{"formula": "WO3", "sg": "P4/nmm", "xc": "r²SCAN", "heat of formation [eV atom⁻¹]": -2.3, "experiment": "WO3 (P21/c): formation enthalpy -842.9 kJ/mol"}
{"formula": "tetragonal Sr2As2Te", "sg": "I4/mmm", "xc": "GGA-PBE", "theoretical band-gap energy [eV]": 0.0}
{"formula": "cubic Sr2Sn", "sg": "Fm-3m", "xc": "PBEsol, harmonic", "minimum PBEsol ω_opt at Γ (< 0 if imaginary) [cm⁻¹]": 107, "PBEsol maximum zone-center phonon frequency without the nonanalytic term [cm⁻¹]": 112, "lowest cell-doubling zone-boundary phonon frequency from PBEsol (imaginary frequencies given as negative) [cm⁻¹]": 49, "PBEsol frequency of the most unstable phonon mode (negative, or 0 if no mode is unstable) [cm⁻¹]": 0, "maximum phonon frequency (PBEsol) [cm⁻¹]": 138, "average phonon frequency (PBEsol) [cm⁻¹]": 90}
{"formula": "Bi4Ge5Te11", "sg": "R-3m", "xc": "r2SCAN+D4", "magnetization M [μB per atom]": 0.0}
{"formula": "triclinic Cu3Mn2O4F2", "sg": "P-1", "xc": "r2SCAN+rVV10", "heat of formation [eV atom⁻¹]": -1.6}
{"formula": "cubic AgBC4N4", "sg": "P-43m", "xc": "r²SCAN", "density ρ [g/cm³]": 1.95, "formation energy ΔE_cp relative to the most competing phases [meV atom⁻¹]": 585, "energy of cohesion [eV atom⁻¹]": 5.56, "experiment": "density 1.964 g/cm³ (cubic, X-ray density)"}
{"formula": "trigonal SnSe", "sg": "P-3m1", "case": "spin-unpolarized", "xc": "GGA-PBE", "density ρ [g/cm³]": 4.60, "energy of cohesion [eV atom⁻¹]": 3.29, "experiment": "SnSe (Pnma): cohesive energy 619 kJ/mol (heats of formation); SnSe (orthorhombic, Pnma): density 6.18 g/cm³"}
{"formula": "hexagonal LiBr", "sg": "P6_3/mmc", "xc": "r2SCAN+D4", "cell volume per atom [Å³ per atom]": 24, "experiment": "LiBr (Fm-3m): volume 20.81 Å³/atom (diffraction)"}